Crystal & Symmetry & Case & experimental value & Theory & Remark & Highest zone-center phonon frequency [cm-1] \\
\hline
aluminum nitride & P4$_{2}$/mnm & -2% (110) biaxial strain & AlN (F-43m): highest zone-centre phonon = 646 cm⁻¹ (film, infrared spectroscopic ellipsometry) & r2SCAN meta-GGA & without LO-TO splitting & 868 \\
Bi$_{2}$Te$_{5}$ & C2/m & - & - & DFT-LDA & without LO-TO splitting & 137 \\
SrCu$_{2}$SiTe$_{4}$ & I222 & - & - & optB88-vdW & without LO-TO splitting & 332 \\
stannite Cu$_{2}$ZnGeTe$_{4}$ & - & - & - & r2SCAN meta-GGA & without LO-TO splitting & 223 \\
AgCu$_{2}$SbTe$_{4}$ & I$\bar{4}$2m & (110) in-plane biaxial strain of +1.5%, no out-of-plane cell relaxation & - & MACE-MPA-0 (machine-learned potential) & without LO-TO splitting & 146 \\
SrAg2PbS4 & I-42m & -1.5% uniaxial strain along [100] & - & r2SCAN meta-GGA & without LO-TO splitting & 312 \\
CaMgIn & P4/nmm & under 3 GPa & - & DFT (PBEsol) & without LO-TO splitting & 263 \\
C$_{6}$H$_{4}$ClNO$_{2}$ & P1 & under 4 GPa & - & HSE06+D3(BJ) & without LO-TO splitting & 3276 \\
B20 ruthenium monosilicide & - & - & - & GAM & without LO-TO splitting & 475 \\
iron platinum & P4/nmm & - & - & HSE06 hybrid DFT & doubtful: it relaxed to a cell whose proportions differ from the given one's by over 8%; without LO-TO splitting & 287 \\
AgHg$_{2}$BSe$_{4}$ & I$\bar{4}$ & (001) in-plane biaxial strain of +1.6%, no out-of-plane cell relaxation & - & DFT (PBEsol) & without LO-TO splitting & 518 \\
Sr$_{6}$S$_{5}$Se & C2/m & +2.25% (001) biaxial strain & - & HSE06 hybrid DFT & without LO-TO splitting & 230 \\
Li$_{5}$Cl$_{4}$F & R$\bar{3}$m & - & - & PET-MAD-S 1.6 (machine-learned potential) & without LO-TO splitting & 441 \\
BaAg$_{2}$Si$_{2}$ & I4/mmm & +2% (110) biaxial strain & - & BEEF-vdW & without LO-TO splitting & 346 \\
CsRbTl$_{2}$Hg$_{2}$S$_{4}$ & P2 & - & - & r2SCAN+D4 & without LO-TO splitting & 354 \\
HfRu$_{2}$Si$_{2}$ & I4/mmm & - & - & MACE-MPA-0 (machine-learned potential) & without LO-TO splitting & 477 \\
Cd$_{2}$HgZn$_{3}$S$_{6}$ & P3m1 & - & - & PET-OMat-S (machine-learned potential) & without LO-TO splitting & 319 \\
CdHg$_{2}$Zn$_{2}$Se$_{5}$ & Imm2 & - & - & Stillinger-Weber (force field) & without LO-TO splitting & 319 \\
TiV$_{3}$ & P4/nmm & - & - & DFT (PBEsol) & without LO-TO splitting & 265 \\
Ba2IrNiO6 & I4/mmm & on the lattice of Sr2IrNiO6 & - & SevenNet-0 (machine-learned potential) & without LO-TO splitting & 725 \\
ordered CdS0.25Se0.25Te0.5 & No. 160 & (0001)-plane biaxial strain: -1% & - & Stillinger-Weber (force field) & without LO-TO splitting & 348 \\
GaIn2AlN4 & I-4 & - & - & DFT (PBEsol) & without LO-TO splitting & 669 \\
BiSBr & P21/m & +1.6% biaxial strain in the (100) plane, other dimensions held & BiSBr (Pnma): highest zone-centre phonon = 287 cm⁻¹ (at room temperature, by Raman spectroscopy, on crystals) & MACE-MPA-0+D3(BJ) (machine-learned potential) & without LO-TO splitting & 274 \\
Ga5Al2SbAs6 & R3m & - & - & PET-OMAD-S+D3(BJ) (machine-learned potential) & without LO-TO splitting & 376 \\